DFT results

[SCAN] HfTiNiW3 (R3m): theoretical band gap = 0.0 eV
[HSE06] Zr₃Sc₃Ru₂Au₄ (I4/mmm): theoretical band gap = 0.0 eV
[HSE06] PbCd₄Se₅ (I4̄): theoretical band gap = 2.1 eV
[HISS] Pt₂Co₃ (R3̄m), constrained to the Pt₂Cu₃ lattice: theoretical band gap = 0.0 eV
[HISS] ZrTi₂CuIn₂ (I4/mmm): theoretical band gap = 0.0 eV
[HSE06] 3R-silver aluminium oxide: theoretical band gap = 2.8 eV; vs experiment: band gap = 3.2 eV (3-layer polytype, powder, diffuse reflectance)
[rMS-RPBEl] Hg₃Zn₃Se₄Te₂ (Cm), at 1 GPa (remark: doubtful: the gap is so narrow that the bands may be crossed or inverted): theoretical band gap = 0.1 eV
[LMBJ] CeSnO₄ (P4/mmm): theoretical band gap = 2.1 eV